Calculated properties

[PET-MAD-S 1.6 (machine-learned potential)] ordered W0.8Mo0.2N in P-6m2, hexagonal, +1.6% biaxial strain in the (0001) plane: average volume per atom = 10 Å³/atom
[PET-OMat-S (machine-learned potential)] TiNbN2 in I41/amd, tetragonal: average volume per atom = 10 Å³/atom
[DFT-PBEsol] K2P4S7 in C2/c, monoclinic: average volume per atom = 24 Å³/atom
[SevenNet-l3i5 (machine-learned potential)] Al4P3As in Amm2: average volume per atom = 21 Å³/atom
[rev-vdW-DF2] ordered Sn0.5Ge0.5O in Aem2, orthorhombic: average volume per atom = 17 Å³/atom
[DFT-PBE] ordered PbZr0.5Ti0.5O3 in Pmm2, orthorhombic, -1% biaxial strain in the (001) plane: average volume per atom = 15 Å³/atom
[PET-OMAD-S (machine-learned potential)] ZrMoN2 in P-6m2, hexagonal, +0.5% uniaxial strain along [1-100]: average volume per atom = 11 Å³/atom
[SevenNet-0 (machine-learned potential)] Mg3B5C in Amm2, orthorhombic: average volume per atom = 9 Å³/atom
[DFT-PBEsol] ordered MgS0.5Se0.5 in P3m1, trigonal: average volume per atom = 24 Å³/atom
[LAK] LaBiTi2O6 in P4/mmm, tetragonal: average volume per atom = 13 Å³/atom
[DFT-PBEsol] ZrMnAu in C2/m, monoclinic, -3% biaxial strain in the (010) plane: average volume per atom = 17 Å³/atom
[rSCAN] Sn2AlTaO6 in P4/mmm, tetragonal: average volume per atom = 12 Å³/atom
[PET-OMAD-S (machine-learned potential)] In3GaN4 in Pm, -2% biaxial strain in the (001) plane: average volume per atom = 14 Å³/atom
[DFT-PBEsol] LaCrGe3 in P63/mmc, hexagonal, -3% biaxial strain in the (10-10) plane: average volume per atom = 18 Å³/atom [experimental value: unstrained LaCrGe3 (P63/mmc): volume = 19.20 Å³/atom (295 K, diffraction)]
[WC] CdZnTe2 in R3m: average volume per atom = 32 Å³/atom
[MACE-MPA-0 (machine-learned potential)] TiVO4 in P21/c, monoclinic, +1% biaxial strain in the (001) plane: average volume per atom = 11 Å³/atom